ZrPt3S4Se4 (space group P3m1)
functional: PBE+D3(BJ)
calculated density: 7.887 g cm⁻³
mean distance to the closest neighbouring atom: 2.489 angstrom
unit-cell parameter a: 3.660 angstrom
length of lattice vector c: 20.34 angstrom
mean distance d_avg of the 6 nearest atoms from the Pt site: 2.457 angstrom

ordered SnS0.5Se0.25Te0.25 (space group Cmmm)
functional: GGA-PBEsol
calculated density: 5.922 g cm⁻³
mean distance to the closest neighbouring atom: 2.935 angstrom
unit-cell parameter a: 8.383 angstrom
b lattice parameter: 11.87 angstrom
length of lattice vector c: 4.201 angstrom
mean distance d_avg of the 6 nearest atoms from the Sn site: 2.968 angstrom

SrSnSb (space group R3)
functional: GGA-PBEsol
calculated density: 5.270 g cm⁻³
mean distance to the closest neighbouring atom: 3.028 angstrom
unit-cell parameter a: 10.88 angstrom
length of lattice vector c: 12.09 angstrom
mean distance d_avg of the 3 nearest atoms from the Sn site: 2.886 angstrom

ordered BaZr0.5Ti0.5O3 (space group Pmm2)
functional: GGA-PBE
calculated density: 6.009 g cm⁻³
mean distance to the closest neighbouring atom: 2.200 angstrom
unit-cell parameter a: 4.154 angstrom
b lattice parameter: 5.823 angstrom
length of lattice vector c: 5.823 angstrom
min. NN distance for Ti: 1.986 angstrom

pyrochlore Cd2Ta2O7, (110) biaxial strain, ε = +1.5%
functional: GGA-PBEsol
calculated density: 8.111 g cm⁻³
mean distance to the closest neighbouring atom: 2.051 angstrom
d_min(O–first shell): 1.955 angstrom
maximum first-shell O–neighbour separation r_max: 2.281 angstrom
εzz (z normal to the (110) plane): -1.078 %

FePtAuNi (space group Pmmm)
functional: GGA-PBE
remark: not the ground state
calculated density: 14.72 g cm⁻³
mean distance to the closest neighbouring atom: 2.674 angstrom
unit-cell parameter a: 3.741 angstrom
b lattice parameter: 3.823 angstrom
length of lattice vector c: 3.997 angstrom
mean distance d_avg of the 12 nearest atoms from the Au site: 2.726 angstrom

K2TaCl6 (space group Fm-3m)
functional: GGA-PBEsol
calculated density: 3.346 g cm⁻³
mean distance to the closest neighbouring atom: 2.628 angstrom
unit-cell parameter a: 9.784 angstrom
mean distance d_avg of the 6 nearest atoms from the Ta site: 2.391 angstrom
measured: a = 9.978 Å (single crystal, 298 K, single-crystal X-ray diffraction); K2TaCl6 (phase not stated): density 3.017 g/cm³

NiPd (space group R-3m)
functional: GGA-PBEsol
calculated density: 10.78 g cm⁻³
mean distance to the closest neighbouring atom: 2.588 angstrom
unit-cell parameter a: 2.653 angstrom
length of lattice vector c: 12.51 angstrom
mean distance d_avg of the 12 nearest atoms from the Pd site: 2.620 angstrom

GeO2 (space group Fddd)
functional: GGA-PBEsol
calculated density: 3.500 g cm⁻³
unit-cell parameter a: 5.023 angstrom
length of lattice vector c: 15.56 angstrom
measured: GeO2 (tetragonal, P42/mnm): density 6.24 g/cm³

ordered Ge0.8Sn0.2Se0.2Te0.8 (space group P4mm)
functional: rev-vdW-DF2
calculated density: 5.804 g cm⁻³
mean distance to the closest neighbouring atom: 2.866 angstrom
unit-cell parameter a: 3.733 angstrom
length of lattice vector c: 20.51 angstrom
mean distance d_avg of the 4 nearest atoms from the Ge site: 2.832 angstrom

zinc-blende AlSb, (001) biaxial strain, ε = +2%
functional: r²SCAN
calculated density: 4.096 g cm⁻³
mean distance to the closest neighbouring atom: 2.696 angstrom
d_min(Sb–first shell): 2.696 angstrom
maximum first-shell Sb–neighbour separation r_max: 2.696 angstrom
εzz (z normal to the (001) plane): -1.924 %
measured: unstrained AlSb (F-43m): density 4.28 g/cm³

Mg4ZrN4 (space group P-43m), (001) biaxial strain, ε = +0.5%
functional: GGA-PBE
calculated density: 3.342 g cm⁻³
mean distance to the closest neighbouring atom: 2.124 angstrom
d_min(N–first shell): 2.108 angstrom
maximum first-shell N–neighbour separation r_max: 2.181 angstrom
εzz (z normal to the (001) plane): -0.332 %

ordered Sc0.25Al0.75N (space group Cc)
functional: GGA-PBE
calculated density: 3.267 g cm⁻³
mean distance to the closest neighbouring atom: 1.923 angstrom
unit-cell parameter a: 6.476 angstrom
b lattice parameter: 11.27 angstrom
length of lattice vector c: 6.007 angstrom
conventional unit cell angle β: 122.5 °

SiSn (space group P63mc)
functional: GGA-PBE
calculated density: 4.380 g cm⁻³
mean distance to the closest neighbouring atom: 2.621 angstrom
unit-cell parameter a: 4.274 angstrom
length of lattice vector c: 7.035 angstrom
min. NN distance for Sn: 2.621 angstrom

Mo (space group Fm-3m)
functional: LDA
calculated density: 10.39 g cm⁻³
mean distance to the closest neighbouring atom: 2.789 angstrom
unit-cell parameter a: 3.944 angstrom
min. NN distance for Mo: 2.789 angstrom
measured: Mo (bcc, Im-3m): density 10.21 g/cm³ (293 K)

LiMg14Ga (space group Amm2)
functional: GGA-PBEsol
calculated density: 1.999 g cm⁻³
mean distance to the closest neighbouring atom: 3.056 angstrom
unit-cell parameter a: 10.04 angstrom
b lattice parameter: 6.324 angstrom
length of lattice vector c: 10.91 angstrom
mean distance d_avg of the 12 nearest atoms from the Ga site: 3.090 angstrom

Li2Be2CTe (space group P4mm), at 10 GPa
functional: GGA-PBE
calculated density: 4.149 g cm⁻³
ΔV/V0: -12.80 %

Cd3BN3 (space group P4/mmm)
functional: GGA-PBEsol
calculated density: 7.024 g cm⁻³
mean distance to the closest neighbouring atom: 1.889 angstrom
unit-cell parameter a: 3.298 angstrom
length of lattice vector c: 8.480 angstrom
average distance from the Cd site to its first coordination shell: 2.433 angstrom

Pt2AuAg (space group Pmm2)
functional: GGA-PBEsol
calculated density: 18.26 g cm⁻³
mean distance to the closest neighbouring atom: 2.769 angstrom
unit-cell parameter a: 2.771 angstrom
b lattice parameter: 4.748 angstrom
length of lattice vector c: 4.802 angstrom
mean distance d_avg of the 12 nearest atoms from the Pt site: 2.818 angstrom

chalcopyrite AgAlSe2 (space group I-42d)
functional: GGA-PBE
calculated density: 4.810 g cm⁻³
mean distance to the closest neighbouring atom: 2.488 angstrom
unit-cell parameter a: 6.029 angstrom
length of lattice vector c: 11.12 angstrom
mean distance d_avg of the 4 nearest atoms from the Al site: 2.425 angstrom
measured: density 4.99 g/cm³ (chalcopyrite, 298 K), a = 5.968 Å

NiSi2 (space group Fm-3m), uniaxial strain ε = -1.5% along [110]
functional: GGA-PBE
calculated density: 4.751 g cm⁻³
mean distance to the closest neighbouring atom: 2.349 angstrom
d_min(Si–first shell): 2.349 angstrom
maximum first-shell Si–neighbour separation r_max: 2.359 angstrom
average strain perpendicular to the loading direction: 0.539 %
measured: unstrained NiSi2 (C1 (CaF2 type), Fm-3m): density 4.84 g/cm³

TiPtNi2Si4 (space group Pm)
functional: r²SCAN
calculated density: 6.985 g cm⁻³
mean distance to the closest neighbouring atom: 2.334 angstrom
unit-cell parameter a: 5.094 angstrom
b lattice parameter: 3.545 angstrom
length of lattice vector c: 6.386 angstrom
conventional unit cell angle β: 103.0 °

ordered Hf0.5Ti0.5Si0.5Ge0.5O4 (space group I-4m2)
functional: GGA-PBEsol
calculated density: 5.939 g cm⁻³
mean distance to the closest neighbouring atom: 1.748 angstrom
unit-cell parameter a: 6.497 angstrom
length of lattice vector c: 6.028 angstrom
mean distance d_avg of the 8 nearest atoms from the Ti site: 2.108 angstrom

Sn3In (space group Pm-3m)
functional: GGA-PBE
calculated density: 6.995 g cm⁻³
mean distance to the closest neighbouring atom: 3.406 angstrom
unit-cell parameter a: 4.817 angstrom
mean distance d_avg of the 12 nearest atoms from the Sn site: 3.406 angstrom